TiNbCrMnNi (space group P4mm) by r²SCAN => V/N 14 Å^3/atom
Bi$_2$InCdBa (space group R$\bar{3}$m, no. 166) by r2SCAN+rVV10 => V/N 36 Å^3/atom
Bi$_2$PN (space group P2, no. 3) by r2SCAN+rVV10 => V/N 24 Å^3/atom
Ni3MoO6 (space group P-1) by r2SCAN+U => V/N 11 Å^3/atom
GeIr$_2$O$_5$ (space group Cmcm, no. 63) by r²SCAN => V/N 12 Å^3/atom
VSc$_6$MgN$_8$ (space group Fm$\bar{3}$m, no. 225) by r²SCAN => V/N 11 Å^3/atom
AgAuO$_2$H$_2$ (space group C2, no. 5) by r2SCAN+rVV10 => V/N 12 Å^3/atom
ScNi2 (space group Fd-3m) by r²SCAN => V/N 13 Å^3/atom; vs lab value: volume 13.84 Å³/atom (diffraction)
Cr5Ge (space group P-3m1) by r²SCAN => V/N 14 Å^3/atom
Y4Ge (space group P-1) by r²SCAN => V/N 29 Å^3/atom
Al$_2$TeS$_4$ (space group I4/m, no. 87) by r2SCAN+rVV10 => V/N 23 Å^3/atom
SnPdFeGeS$_4$ (space group P6$_3$mc, no. 186) by r2SCAN+rVV10 => V/N 20 Å^3/atom
SnHfCuO$_5$ (space group Cc, no. 9) by r2SCAN+rVV10 => V/N 12 Å^3/atom
InSiTe$_3$ (space group R$\bar{3}$, no. 148) by r2SCAN+rVV10 => V/N 31 Å^3/atom
TaPt2B (space group Cmcm), no spin by r²SCAN => V/N 13 Å^3/atom
Co$_3$CuO$_4$ (space group P$\bar{3}$m1, no. 164) by r2SCAN+U => V/N 10 Å^3/atom
TiSiOF6 (space group P21) by r2SCAN+rVV10 => V/N 13 Å^3/atom
In$_3$BiTe$_6$ (space group P2$_1$/c, no. 14) by r2SCAN+rVV10 => V/N 36 Å^3/atom
In$_2$Co$_3$P$_4$ (space group Pm, no. 6) by r2SCAN+rVV10 => V/N 15 Å^3/atom
KSbF$_6$ (space group Fm$\bar{3}$m, no. 225) by r²SCAN => V/N 23 Å^3/atom
Al$_4$CrTi$_7$N$_4$ (space group P6$_3$mc, no. 186) by r²SCAN => V/N 13 Å^3/atom
MoZr$_2$GaN$_5$ (space group P1, no. 1) by r²SCAN => V/N 12 Å^3/atom
Ti$_2$SiC MAX phase by r²SCAN => V/N 13 Å^3/atom
Bi2FeO5 (space group P21) by r2SCAN+U+rVV10 => V/N 13 Å^3/atom